Calculated properties

NaH<sub>4</sub>PO<sub>5</sub> [P2<sub>1</sub>/m, No. 11] was studied in PBE (remark: doubtful: it includes the strain energy of another functional's geometry), where its formation energy equals -1.6 eV/atom. In experiments on NaH4PO5 (Pna21), the formation enthalpy is -438.1 kcal/mol (298 K). The (110) surface plane of NaS<sub>2</sub> [I-42d, No. 122] (6.9 Å film) was studied in HSE06@PBE, where its theoretical VBM–CBM gap equals 3.1 eV. A neutral O vacancy in rutile GeO2 [P42/mnm] (24-atom cell) was studied in HSE06@PBE, where its theoretical widest DOS gap near the Fermi level E<sub>F</sub> equals 2.272 eV and its theoretical ε(lowest unoccupied) − ε(highest occupied) equals 2.272 eV. As measured, undoped GeO2 (rutile, P42/mnm) has a band gap of 4.6 eV (single crystal, spectroscopic ellipsometry). Within PBEsol, a neutral As vacancy (site 2 of 4) in In3Al2As4Sb [Cm] (30-atom cell) is found to have an average outward breathing displacement of the defect's nearest neighbours of -0.432 Å and a largest displacement magnitude among host-lattice atoms of 0.640 Å. The (111) surface of SrH2 [Fm-3m] (10.2 Å film) was studied in r²SCAN, where its conduction band minimum below the vacuum level equals 2.4 eV. Within PBE, the (110) surface plane of B2 TiZn [Pm-3m, No. 221] (4.4 Å film) is found to have a theoretical VBM–CBM gap of 0.0 eV. WGeSi [I4mm, No. 107] was studied in r²SCAN, where its unit-cell edge length a equals 3.268 Å and its c-axis lattice parameter equals 7.992 Å. Within rev-vdW-DF2, a 2D form of MoReS<sub>3</sub>Se [Pm, No. 6] (1 layer) is found to have a density of states N(E) averaged over approximately E<sub>F</sub> ± 0.2 eV of 0.559 states/eV per atom. Within WC, the point defect Hf<sub>Sn</sub> in ZnSnF<sub>6</sub> [Pm, No. 6] (1 in 4) is found to have a theoretical widest DOS gap near the Fermi level E<sub>F</sub> of 1.762 eV and a theoretical ε(lowest unoccupied) − ε(highest occupied) of 1.762 eV. Within SevenNet-l3i5 (machine-learned potential), the neutral point defect V<sub>Si</sub> (site 2 of 2) in ordered Ge<sub>0.25</sub>Si<sub>0.75</sub>O<sub>2</sub> [C2/m, No. 12] (36-atom cell, from the pure elements) is found to have a formation energy of 13.8 eV. The (110) surface plane of TiS<sub>2</sub> [I-42d, No. 122] (5.7 Å film) was studied in PBE (remark: doubtful: the cells may differ in a second way, such as a distortion that only some of them made, so their differences needn't come from the stated change), where its VBM depth below vacuum equals 6.5 eV. cubic K<sub>2</sub>SiF<sub>6</sub> [Fm-3m, No. 225] was studied in PBE, where its theoretical widest DOS gap near the Fermi level E<sub>F</sub> equals 7.182 eV and its theoretical ε(lowest unoccupied) − ε(highest occupied) equals 7.182 eV. Experiment gives it an optical gap of 9.6 eV (powder, 7.3 K, exciton peak in synchrotron VUV luminescence excitation spectrum). ordered ZnSnAs<sub>0.5</sub>P<sub>1.5</sub> [C2, No. 5] was studied in optB86b-vdW (remark: doubtful: it includes the strain energy of another functional's geometry), where its formation energy equals -0.2 eV/atom. Sn2Si3 [R3m] was studied in PBEsol, where its density of states N(E) averaged over approximately E<sub>F</sub> ± 0.4 eV equals 0.145 states/eV per atom. P substituting for S in KAuS [Cmcm] (1 in 8) was studied in r²SCAN, where its total magnetization of the cell equals 1 μB and its maximum site-projected spin moment equals 0.297 μB. The point defect Cl<sub>Te</sub> (next to 3 Ti) in a sheet of TiPtSe<sub>2</sub>Te<sub>2</sub> (1 in 8) was studied in PBEsol, where its substitutional energy equals -0.9 eV. The (110) surface plane of antifluorite Li<sub>2</sub>Se (4.3 Å film) was studied in PBE, where its theoretical VBM–CBM gap equals 3.2 eV. The neutral point defect Sn<sub>Ge</sub> (site 1 of 2) in ordered Sn<sub>0.25</sub>Ge<sub>0.5</sub>Si<sub>0.25</sub>O<sub>2</sub> [Cmm2, No. 35] (24-atom cell, from the pure elements) was studied in PBE, where its formation energy equals 0.4 eV. A neutral Cu vacancy in delafossite CuScO2 [R-3m] (28-atom cell) was studied in PBE, where its total magnetization of the cell equals 1.001 μB and its maximum site-projected spin moment equals 0.144 μB. Within vdW-DF2, the (0001) surface plane of A-La<sub>2</sub>O<sub>3</sub> (6.2 Å film) is found to have a γ<sub>surf</sub> of 0.8 J m-2. Within WC, the neutral point defect In<sub>Ag</sub> in Li<sub>2</sub>AgIn [F-43m, No. 216] (32-atom cell, from the pure elements) (remark: doubtful: it includes the strain energy of another functional's geometry) is found to have a formation energy of -0.2 eV. The (100) surface plane of θ-Fe<sub>3</sub>C (5.0 Å film) was studied in PBE, where its density of states N(E) averaged over approximately E<sub>F</sub> ± 0.2 eV equals 0.861 states/eV per atom, its spin polarization ratio near the Fermi energy equals -52.23 % and its maximum site-projected spin moment equals 2.500 μB. The (100) surface plane of SiWO<sub>4</sub> [Cmmm, No. 65] (9.5 Å film) was studied in PBEsol, where its γ<sub>surf</sub> equals 1.7 J m-2. Within PET-OMat-S (machine-learned potential), the (100) surface plane of MnPBr [Pca2<sub>1</sub>, No. 29] (8.8 Å film) (remark: not the ground state) is found to have a γ<sub>surf</sub> of -0.1 J m-2.